{"formula": "rhombohedral Sc₃AlO₆", "sg": "R-3, No. 148", "xc": "LDA", "energy of formation [eV/atom]": -3.78}
{"formula": "monoclinic BaPbZr₂O₆", "sg": "Pm, No. 6", "xc": "PBEsol", "energy of formation [eV/atom]": -2.98}
{"formula": "rhombohedral PtNi₅Al₂", "sg": "R-3m, No. 166", "xc": "PBE", "energy of formation [eV/atom]": -0.41}
{"formula": "rhombohedral ScIn₃B₃", "sg": "R3m, No. 160", "xc": "PBE", "remark": "doubtful: it includes the strain energy of another functional's geometry", "energy of formation [eV/atom]": 0.48}
{"formula": "orthorhombic SnPbGe₂", "sg": "Pmm2, No. 25", "xc": "PBEsol", "energy of formation [eV/atom]": 0.22}
{"formula": "trigonal MgZn₂O₃", "sg": "P3m1, No. 156", "xc": "PBE", "energy of formation [eV/atom]": -1.85}
{"formula": "orthorhombic GaTaSe₄", "sg": "Cmmm, No. 65", "xc": "vdW-DF", "remark": "doubtful: it includes the strain energy of another functional's geometry", "energy of formation [eV/atom]": -0.44}
{"formula": "ordered Sb₂Se₁.₅Te₁.₅", "case": "two-dimensional (2D) nanosheet", "xc": "PET-OMAD-S (machine-learned potential)", "energy of formation [eV/atom]": -0.18}
{"formula": "beta-cristobalite-type GeO₂", "sg": "I-42d, No. 122", "xc": "PBEsol", "energy of formation [eV/atom]": -1.63, "lab value": "GeO2 (hexagonal, P3121): formation enthalpy -552.3 kJ/mol (298 K)"}
{"formula": "monoclinic ordered In₀.₅Al₁.₅O₃", "sg": "Cm, No. 8", "xc": "SevenNet-l3i5 (machine-learned potential)", "energy of formation [eV/atom]": -2.51}
{"formula": "rhombohedral Y₂Ni₃SbCl", "sg": "R3m, No. 160", "xc": "PBEsol", "energy of formation [eV/atom]": -0.56}
{"formula": "trigonal NbReSTe₃", "sg": "P3m1, No. 156", "xc": "LDA", "remark": "doubtful: it includes the strain energy of another functional's geometry", "energy of formation [eV/atom]": -0.25}
{"formula": "monoclinic PdPt₃SiGe₃", "sg": "Pm, No. 6", "xc": "MACE-MPA-0 (machine-learned potential)", "energy of formation [eV/atom]": -0.53}
{"formula": "rhombohedral MnSnSe₃", "sg": "R3, No. 146", "xc": "r2SCAN", "remark": "doubtful: it includes the strain energy of another functional's geometry", "energy of formation [eV/atom]": -0.54}
{"formula": "rhombohedral ordered Sb₁.₅P₂As₁.₅Al₂", "sg": "R3m, No. 160", "xc": "PBE+D3(BJ)", "remark": "doubtful: it includes the strain energy of another functional's geometry", "energy of formation [eV/atom]": -0.12}
{"formula": "InAlAsSb", "sg": "P-4m2", "xc": "MACE-MPA-0 (machine-learned potential)", "energy of formation [eV/atom]": -0.22}
{"formula": "trigonal GeSSe", "sg": "P3m1, No. 156", "xc": "PET-MAD-S 1.6+D3(BJ) (machine-learned potential)", "energy of formation [eV/atom]": -0.26}
{"formula": "monoclinic GdSc₃O₆", "sg": "Cm, No. 8", "xc": "MACE-MPA-0 (machine-learned potential)", "energy of formation [eV/atom]": -3.55}
{"formula": "hexagonal Mg₂Zn", "sg": "P-62m, No. 189", "xc": "MACE-MPA-0 (machine-learned potential)", "energy of formation [eV/atom]": -0.01}
{"formula": "cubic LiCuS", "sg": "F-43m, No. 216", "xc": "PBEsol", "energy of formation [eV/atom]": -0.76}
{"formula": "monoclinic K₂SnCl₆", "xc": "PBEsol", "energy of formation [eV/atom]": -1.52, "lab value": "K2SnCl6 (Fm-3m): formation enthalpy -1482 kJ/mol (powder, 298 K, experimental value quoted from the HSC Chemistry 8 database)"}
{"formula": "cubic La₂RuCoO₆", "sg": "Fm-3m, No. 225", "xc": "r2SCAN", "remark": "doubtful", "energy of formation [eV/atom]": -2.42}
{"formula": "tetragonal CoRuCuAl", "sg": "I-4m2, No. 119", "xc": "SevenNet-l3i5 (machine-learned potential)", "remark": "doubtful: it relaxed to a cell whose proportions differ from the given one's by over 8%", "energy of formation [eV/atom]": -0.17}
{"formula": "trigonal TiMo₂", "sg": "P-3m1, No. 164", "xc": "MACE-MPA-0 (machine-learned potential)", "energy of formation [eV/atom]": -0.14}
{"formula": "rhombohedral SnCdSeTe", "sg": "R3m, No. 160", "xc": "PET-OMAD-S (machine-learned potential)", "energy of formation [eV/atom]": -0.36}
{"formula": "tetragonal Be₁₂V", "sg": "I4/mmm, No. 139", "xc": "PBE", "remark": "doubtful: it includes the strain energy of another functional's geometry", "energy of formation [eV/atom]": -0.10}
{"formula": "orthorhombic RuB₂", "sg": "Fddd, No. 70", "xc": "r²SCAN+D3(BJ)-ATM+SOC", "remark": "doubtful: it includes the strain energy of another functional's geometry", "energy of formation [eV/atom]": -0.14}
{"formula": "cinnabar HgTe", "sg": "P3₁21, No. 152", "xc": "PBE", "energy of formation [eV/atom]": -0.11, "lab value": "HgTe (F-43m): formation enthalpy -7.6 kcal/mol (298 K)"}
{"formula": "In2Al2P3As", "sg": "Pm", "xc": "PBEsol", "energy of formation [eV/atom]": -0.33}
{"formula": "FeRhPd2", "sg": "Fm-3m", "xc": "MACE-MPA-0 (machine-learned potential)", "energy of formation [eV/atom]": 0.12}
{"formula": "rhombohedral ordered Mg₀.₄Zn₀.₆S₀.₈Se₀.₂", "sg": "R3m, No. 160", "xc": "PBEsol", "energy of formation [eV/atom]": -1.01}
{"formula": "trigonal Sn₃Ta₃C₄Ge₂", "sg": "P3m1, No. 156", "xc": "PET-OMat-S (machine-learned potential)", "remark": "doubtful: it includes the strain energy of another functional's geometry", "energy of formation [eV/atom]": 0.50}